Calculated properties

DFT (LDA) gives GeSi2 (P3m1) a theoretical Eg of 0.27 eV. DFT-PBE predicts that rock-salt sodium bromide (-0.75% (111) biaxial strain) (remark: without LO-TO splitting) has a highest Γ-point phonon frequency of 130 1/cm. In experiments on NaBr (Fm-3m), the highest zone-centre phonon is 135 cm⁻¹ (film, far-infrared transmission). r2SCAN+rVV10 predicts that In8As5Sb3 (Pmm2) (Pmm2 ordering, 54% unlike pairs) (remark: doubtful: it includes the strain energy of another functional's geometry) has an energy relative to the Pm ordering of -1.886 meV atom⁻¹. DFT-PBE predicts that Co3Sn2 (R-3m) has a theoretical Eg of 0.00 eV. PBE+U gives Mg3MnSi2O8 (P21/c) a formation energy of -3.06 eV atom⁻¹. PBEsol+D3(BJ) gives Zn2Al2O5 (P63/mmc) a volume per atom of 10.1 Å³ per atom. DFT-r2SCAN gives Ti2CrN3 (C2/m) (remark: doubtful: it includes the strain energy of another functional's geometry) a formation energy of -1.53 eV atom⁻¹. rev-vdW-DF2 predicts that Mo3VS7Se (P3m1) (ε_biax = -1.5% in the (0001) plane, all other strains zero) has a theoretical Eg of 0.00 eV. DFT-PBE gives Y2PTe2S (P-3m1) a volume per atom of 24.6 Å³ per atom. DFT-PBEsol predicts that CdSb2 (Pna21) has a directional harmonic mean hole mass ⟨1/mh*⟩⁻¹ of 0.326 m0. HSE06@PBE gives PbSnO2 (P4mm) a theoretical Eg of 1.23 eV. MACE-MPA-0 (machine-learned potential) predicts that HfTi5N6 (P-1) (-1.2% (100) biaxial strain) has a volume per atom of 9.8 Å³ per atom. DFT-PBE gives cubic STO a K0 of 171 GPa. In experiments on it, the bulk modulus is 174.2 GPa (cubic perovskite, calculated from measured elastic constants). DFT-PBEsol gives ZnBi (Pbca) an a of 6.379 Å, a lattice parameter b of 7.946 Å, a c of 8.294 Å, a ρ of 8.670 g/cc, a mean nearest-neighbour (NN) spacing of 2.686 Å and a shortest Bi–neighbor distance in the first coordination shell of 2.730 Å. DFT (LDA) gives CdZnSSe (P3m1) a volume per atom of 22.8 Å³ per atom. DFT-r2SCAN gives LiNbO3-type zinc metastannate (R3c) a volume per atom of 11.3 Å³ per atom.